First-principles data

cryolite-type Na3YCl6 by DFT (PBE) -> atomic volume 26.3 Å³/atom [experiment: volume = 25.23 Å³/atom (293 K, diffraction)]
orthorhombic PoO2 [Pbcn], no spin by r2SCANh -> atomic volume 15.6 Å³/atom [experiment: PoO2 (Fm-3m): volume = 14.93 Å³/atom (diffraction)]
orthorhombic SiH3I [Cmc21] by r2SCAN+rVV10 -> atomic volume 19.5 Å³/atom [experiment: SiH3I (P21/c): volume = 19.59 Å³/atom (diffraction)]
orthorhombic GdB2C [Pmma] by DFT (r2SCAN) -> atomic volume 11.5 Å³/atom
AgNi4O5 [R-3m] by DFT (r2SCAN) -> atomic volume 10.0 Å³/atom
LiMg2Si [Fm-3m] by DFT (PBE) -> atomic volume 18.1 Å³/atom
hexagonal La2O2S [P-3m1] by DFT (PBE) -> atomic volume 19.9 Å³/atom [experiment: volume = 19.70 Å³/atom (diffraction)]
tetragonal TaBe2C2 [I4/mmm] by DFT (r2SCAN) -> atomic volume 8.1 Å³/atom
tetragonal LiLuMo2O8 [I-4m2] by r2SCANh -> atomic volume 13.5 Å³/atom
tetragonal PdCu3Au2 [P4/nmm] by DFT (r2SCAN) -> atomic volume 14.1 Å³/atom
rhombohedral LaB3O6 [R3], no spin by DFT (PBE) -> atomic volume 8.9 Å³/atom [experiment: LaB3O6 (C2/c): volume = 10.60 Å³/atom (diffraction)]
spinel HgIn2S4 by DFT (PBE) -> atomic volume 24.1 Å³/atom [experiment: volume = 22.57 Å³/atom (diffraction)]
trigonal MgFe(OH)4 [P-3m1] by r2SCAN+rVV10 -> atomic volume 8.0 Å³/atom
KLi2MnF6 [P-1] by r2SCAN+U -> atomic volume 13.1 Å³/atom
rhombohedral Li8SnB [R-3m] by DFT (PBE) -> atomic volume 16.7 Å³/atom
orthorhombic Li5BO4 [Pbca] by r2SCAN+rVV10 -> atomic volume 7.8 Å³/atom
orthorhombic TaIrBe [Pnma] by DFT (r2SCAN) -> atomic volume 13.3 Å³/atom
orthorhombic Rb2AgTaS4 [Fddd] by hybrid DFT (HSE06) -> atomic volume 31.2 Å³/atom [experiment: volume = 29.64 Å³/atom (diffraction)]
hexagonal Zr2CS [P-6m2] by DFT (r2SCAN) -> atomic volume 15.5 Å³/atom [experiment: Zr2CS (P63/mmc): volume = 15.12 Å³/atom (diffraction)]
orthorhombic LiHoF4 [Pmma] by r2SCAN+rVV10 -> atomic volume 11.5 Å³/atom
hexagonal NaBaPdH3 [P63/mmc] by r2SCANh -> atomic volume 16.0 Å³/atom
orthorhombic Cr2TaWO8 [Imm2] by DFT (r2SCAN) -> atomic volume 10.8 Å³/atom
rhombohedral Li2MnV3O8 [R3] by r2SCAN+U -> atomic volume 10.3 Å³/atom
orthorhombic ScIrSi [Pnma] by DFT (PBE) -> atomic volume 16.1 Å³/atom
monoclinic Bi2OClF3 [C2/m] by DFT (r2SCAN) -> atomic volume 16.8 Å³/atom
orthorhombic KB3H8 [Cmcm] by DFT (r2SCAN) -> atomic volume 9.7 Å³/atom [experiment: volume = 10.25 Å³/atom (298 K, diffraction)]
Ca2Ni3As4 [P4mm] by DFT (r2SCAN) -> atomic volume 17.6 Å³/atom
tetragonal Y3Bi4O8Cl5 [P4mm] by r2SCAN+rVV10 -> atomic volume 17.1 Å³/atom
monoclinic BaV2OF6 [Cc] by DFT (r2SCAN) -> atomic volume 13.2 Å³/atom
AgNiF3 [R-3] by r2SCAN+U -> atomic volume 13.5 Å³/atom
orthorhombic K2NiSe2 [Ibam] by DFT (r2SCAN) -> atomic volume 28.7 Å³/atom
triclinic Be2(HSO4)2(SO4) [P1] by DFT (PBE) -> atomic volume 12.8 Å³/atom